DFT results

1. cotunnite-type BaH₂, -1.2% uniaxial strain along [100]: HSE06@PBE computed direct gap Eg,dir 4.358 eV
2. In₃Ga₃Al₂P₈ [P3m1]: HSE06@PBE computed direct gap Eg,dir 1.542 eV
3. GaSb: PBE0 computed direct gap Eg,dir 1.475 eV; vs lab value: band gap = 0.67 eV (direct)
4. MgCdCl₄, two-dimensional structure: TPSS computed direct gap Eg,dir 4.472 eV
5. Al₈Se₅S₃ [P3m1]: RPBE+D3 computed direct gap Eg,dir 2.432 eV
6. In4Al4As7Sb [Pm], +1% biaxial strain in the (001) plane: PBE+D3 computed direct gap Eg,dir 0.260 eV
7. Ge₃Sn₃N₈ [R3]: PBE0@PBE computed direct gap Eg,dir 2.080 eV
8. Ag2ZnSnS4 [I-42m], +1.5% biaxial strain in the (110) plane, other dimensions held: optB88-vdW (remark: doubtful: the gap is so narrow that the bands may be crossed or inverted) computed direct gap Eg,dir 0.062 eV
9. Cd4SeTe3 [R3m]: PBEsol computed direct gap Eg,dir 0.302 eV
10. Mo4SSe7 [P3m1], -2% biaxial strain in the (0001) plane: LDA computed direct gap Eg,dir 1.218 eV
11. BaTiO3 [P4mm], on the lattice of PbTiO3: LDA computed direct gap Eg,dir 2.633 eV; vs lab value: unstrained BaTiO3 (tetragonal, P4mm): smallest direct gap = 3.05 eV (single crystal, 298 K, from k^2 extrapolation, optical absorption edge)
12. Sb₂STe₂ [R3m]: PBE+D3(BJ) computed direct gap Eg,dir 0.442 eV
13. ThO2 [Fm-3m]: HSEsol computed direct gap Eg,dir 6.168 eV; vs lab value: band gap = 5.4 eV (fluorite (cubic), single crystal, spectroscopic ellipsometry)
14. thortveitite-type In₂Ge₂O₇, at 3 GPa: GLLB-SC computed direct gap Eg,dir 4.559 eV; vs lab value: In2Ge2O7 (C2/m) at ambient pressure: band gap = 4.43 eV
15. Cs2ZnF4 [I4/mmm], at 2 GPa: HSE06@PBE computed direct gap Eg,dir 8.039 eV
16. InGaAlN₃ [P3m1], -0.75% biaxial strain in the (0001) plane: HSE06@PBE computed direct gap Eg,dir 1.830 eV
17. LuGaAl₂O₆ [R3], +2.4% biaxial strain in the (10-10) plane: PBE computed direct gap Eg,dir 3.470 eV
18. skippenite (Bi₂Se₂Te): HSE03 computed direct gap Eg,dir 0.870 eV; vs lab value: Bi2Se2Te (alloy, R-3m): band gap = 0.25 eV (ARPES at 10-80 K)
19. BaSrTi₂O₆ [Pmm2], +0.5% biaxial strain in the (100) plane: PBEsol computed direct gap Eg,dir 2.195 eV; vs lab value: BaSrTi2O6 (alloy, Pm-3m): smallest direct gap = 3.96 eV (film, optical transmittance)
20. Tl₂PbSnICl₅ [Pmmm], on the lattice of Cs2PbSnICl5: HSE06 computed direct gap Eg,dir 1.921 eV
21. AgCuCl₂ [P3m1], +3.6% biaxial strain in the (0001) plane: GW (G₀W₀@PBE) computed direct gap Eg,dir 1.226 eV
22. BeZnO₂ [P3m1], -0.75% biaxial strain in the (0001) plane: PBE0@PBE computed direct gap Eg,dir 4.657 eV
23. cinnabar-type HgSe [P3121], +4.5% biaxial strain in the (10-10) plane, other dimensions held: GW (G₀W₀@PBE) computed direct gap Eg,dir 1.501 eV; vs lab value: unstrained HgSe (F-43m): band gap = 0.0 eV (zero-gap material)
24. CdZnSSe [P3m1], +1% biaxial strain in the (0001) plane: HSE06@PBE computed direct gap Eg,dir 1.988 eV; vs lab value: Cd0.5Zn0.5S0.5Se0.5 (wurtzite, P63mc): band gap = 2.43 eV (film, 300 K, optical transmission)
25. Ba₂GaVO₆ [Pmm2]: HSE06 computed direct gap Eg,dir 2.871 eV
26. MgGeN₂ [R3m], +0.75% biaxial strain in the (0001) plane: PBEsol (remark: doubtful: the gap is so narrow that the bands may be crossed or inverted) computed direct gap Eg,dir 0.128 eV; vs lab value: MgGeN2 (Pna21): band gap = 4.28 eV (film, optical transmittance)
27. Ga₂AlN₃ [P3m1], at 6 GPa: HSE06@PBE computed direct gap Eg,dir 3.681 eV; vs lab value: Ga2AlN3 (alloy, P63mc): band gap = 4.09 eV (film, photoluminescence peak)
28. InGa₂Al₃P₆ [P31m]: LAK computed direct gap Eg,dir 2.440 eV
29. InAlN2 [P3m1], +1% uniaxial strain along [0001], other dimensions held: GW (G₀W₀@PBE) computed direct gap Eg,dir 1.777 eV; vs lab value: Al0.5In0.5N (alloy, wurtzite, P63mc): optical gap = 2.56 eV (film, sputtered on sapphire, degenerate n-type 10^20-10^21 cm-3, Burstein-Moss shifted)
30. GaAl₂Sb₃ [P3m1]: r2SCAN computed direct gap Eg,dir 0.915 eV
31. TlAlSe₂ [I4/mcm], on the lattice of TlGaSe2: GW (G₀W₀@PBE) computed direct gap Eg,dir 0.970 eV
32. BiSbTe₃ [P2/m], +2% uniaxial strain along [010]: HSEsol computed direct gap Eg,dir 0.352 eV